First-principles data

FeB4 (space group Pnnm) | PET-OMat-S (machine-learned potential) | E_form: -0.18 eV per atom
C54 TiSi2 (space group Fddd) | PBEsol (remark: doubtful: it includes the strain energy of another functional's geometry) | E_form: -0.66 eV per atom [measured: formation enthalpy -42.9 kcal/mol, or -0.62 eV/atom (orthorhombic)]
MoGeSi (space group I4mm) | PBE | D(E) averaged from about 0.4 eV below to about 0.4 eV above EF: 0.190 states/eV per atom
ordered Mg0.75Cd0.25, slab model of the (111) surface, about 8 Å thick, with Bi for the outermost Cd | revPBE (remark: doubtful) | D(E) averaged from about 0.2 eV below to about 0.2 eV above EF: 0.355 states/eV per atom
Co3Au (space group Pm-3m) | PBEsol | D(E) averaged from about 0.4 eV below to about 0.4 eV above EF: 1.115 states/eV per atom | spin polarization near the Fermi level: -74.50 % | Hill shear modulus: 107.1 GPa | Young's modulus E in the Hill approximation: 275.4 GPa | highest zone-center phonon frequency of the computed cell: 238.3 cm⁻¹ | largest on-site spin moment: 1.683 μ_B
SrAgCuSi (space group R3m), (11-20) surface, 8.4 Å film | PET-MAD-S 1.6 (machine-learned potential) | surface energy per unit area: 0.93 J/m2
Si3CSn2 (space group P3m1), In-on-Si substitution (next to 1 Si and 3 Sn), 1 in 12 | r2SCAN | a-axis length: 3.865 Å | c-axis length: 9.860 Å | mean dopant–neighbour distance over the 4 closest atoms: 2.652 Å | per-atom volume change ΔV/V0: 1.548 %
Ti3Nb2CN4 (space group Cm), Ta substituting for Nb (next to 2 C and 4 N), 25% Ta | vdW-DF-cx | D(E) averaged from about 0.4 eV below to about 0.4 eV above EF: 0.395 states/eV per atom
AgInTe2 (space group R3m) | PET-OMAD-S (machine-learned potential) | bulk elastic modulus: 40 GPa [measured: AgInTe2 (I-42d): bulk modulus 34.01 GPa (powder)]
GeBiSbTe4, two-dimensional (2D) nanosheet | HSE06 (remark: doubtful: the step to a band edge, which was taken from another method's bands, may not hold here) | electron affinity: 4.72 eV
TaReSi4 (space group C2/m) | PET-MAD-S 1.6 (machine-learned potential) | mean atomic volume: 13.5 Å³/atom
Cd2SSe (space group R-3m) | PBE | mean atomic volume: 22.2 Å³/atom
Pb4SnS4Te (space group Cm), neutral S-site vacancy (site 4 of 4), 30-atom cell, from the pure elements | MACE-MPA-0 (machine-learned potential) | formation energy: 1.65 eV
chalcopyrite CuGaSe2 (space group I-42d) | PBE | a-axis length: 5.692 Å | c-axis length: 11.27 Å [measured: a = 5.618, c = 11.01 Å (chalcopyrite, 298 K)]
Y2Sc3N5 (space group C2/m), O-on-N substitution (next to 3 Sc and 3 Y), 1 in 15 | SevenNet-l3i5+D3(BJ) (machine-learned potential) | ΔE_sub: -3.20 eV
B1 NaBr(001), 14.8 Å film | PBEsol | mean nearest-neighbour (NN) spacing: 2.940 Å | extent of the slab's atomic coordinates along the surface normal: 11.97 Å | shortest interatomic distance d_min: 2.903 Å